Computed values

Formula	Symmetry	Case	Functional	Result	experimental value
β-MnS	F-43m	-	r2SCAN	volume 21.3 A^3/atom	volume = 21.95 Å³/atom (diffraction)
Os2Re2ZrY	P3m1	(01-12) facet	r2SCAN	surface energy 2.53 J/m²	-
V2Sc3C4	R-3m	-	r2SCAN	formation energy -0.57 eV per atom	-
AlGeO6As	P1	-	HSE06	calculated smallest direct band-gap energy E_g,dir 5.50 eV; calculated E_g (with SOC) 5.36 eV	-
Rh8Mg2CsGe2As3	P4/mmm	-	r2SCAN	net magnetic moment μ 0.00 μB/atom	-
Mo6Ga3N4	P-6m2	(0001) facet	the study of adsorption in HSE06 (starting from r2SCAN's structures)	CO adsorption energy (HSE06) -0.51 eV	-
SbAsOSeS	P21/c	-	r2SCAN+D4	calculated smallest direct band-gap energy E_g,dir 1.82 eV	-
Ga8AuBr8Cl7	P1	-	rev-vdW-DF2	volume 28.8 A^3/atom	-